Simulation summary

## tetragonal Ca1 Co1 Ge2 Ni1 (space group I-4m2), (1 0 0) surface plane, 5.9 Å film
HSE06 results
calculated VBM–CBM gap: 0.00 eV

## trigonal Mo3 Nb4 V2 (space group P-3m1), (11-20) surface plane, 9.0 Å film
TM results
remark: doubtful: it includes the strain energy of another functional's geometry
specific surface energy: 2.86 J m-2

## tetragonal Ge2 Rh2 Tb1 (space group I4/mmm), (1 0 0) surface plane, 8.2 Å film
PBEsol results
⟨dNN⟩: 2.532 Å
separation of the film's two opposite outermost atomic planes: 6.464 Å
shortest interatomic distance: 2.394 Å

## rhombohedral ordered Ga0.4Al0.6 (space group R-3m), neutral aluminum-site vacancy (V_Al) (next to 6 Al and 6 Ga), 65-atom cell, Al-rich
PBEsol results
defect formation enthalpy ΔHf: 0.30 eV

## monoclinic Se6 Ti2 Zr1 (space group C2/m)
r2SCAN+D3(BJ) results
V/N: 23.8 Å3/atom

## α-PbBiVO5, neutral bismuth-site vacancy (v_Bi), 32-atom cell, from the pure elements
PBEsol results
defect formation enthalpy ΔHf: 5.72 eV

## monoclinic ordered SnSSe0.5Te0.5 (space group Pm), free-standing 2D crystal, 2 layers
r2SCAN+D3(BJ) results
DOS within ~0.2 eV of EF: 0.084 states/eV per atom

## CdIn2Se4 (space group Fmm2), Sc substituting for In (site 2 of 2), 1 in 8
LDA results
calculated largest energy gap near the Fermi level: 0.908 eV
calculated E_gap (HOMO-LUMO): 0.908 eV
measured: undoped CdIn2Se4 (α, P-42m): band gap = 1.55 eV (indirect, photoconductivity)

## trigonal Au1 In1 Ni1 Sn1 (space group P3m1), neutral tin self-interstitial (Sn_i), 36-atom cell, from the pure elements
MACE-MPA-0 (machine-learned potential) results
defect formation enthalpy ΔHf: 0.79 eV

## monoclinic Ge5 Se6 (space group C2/m), neutral germanium-site vacancy (V_Ge) (site 1 of 3), 33-atom cell, Ge-rich
HSE06 results
remark: doubtful: it includes the strain energy of another functional's geometry
defect formation enthalpy ΔHf: 0.74 eV

## KCuHfS3 (space group Cmcm)
HSE06 results
calculated largest energy gap near the Fermi level: 1.644 eV
calculated E_gap (HOMO-LUMO): 1.644 eV
measured: band gap = 1.7 eV (powder, diffuse reflectance)

## Ge2 O3, free-standing 2D crystal
rMS-RPBEl results
VBM depth below vacuum: 5.95 eV

## orthorhombic Bi1 Cu1 (space group Pmma), free-standing 2D crystal, 1 layer
rVV10 results
enthalpy of formation: 0.17 eV/atom

## Mg8Ag2In (space group Imm2), (010) surface, 14.2 Å film
r2SCAN results
vacuum work function: 3.66 eV

## Cu1 La1 Ru1 Y1, thin (110)-oriented layer, about 7 Å thick, with Ni for the outermost Cu
HSE06 results
remark: doubtful
DOS within ~0.2 eV of EF: 0.445 states/eV per atom

## PtCoCu2 (space group I-4m2)
PBEsol results
Poisson's ratio νH in the Hill approximation: 0.345
polycrystalline longitudinal elastic wave velocity vl: 4.845 km/s
transverse sound velocity vt of the polycrystalline aggregate: 2.357 km/s
Debye temperature from elastic wave velocities: 342.8 K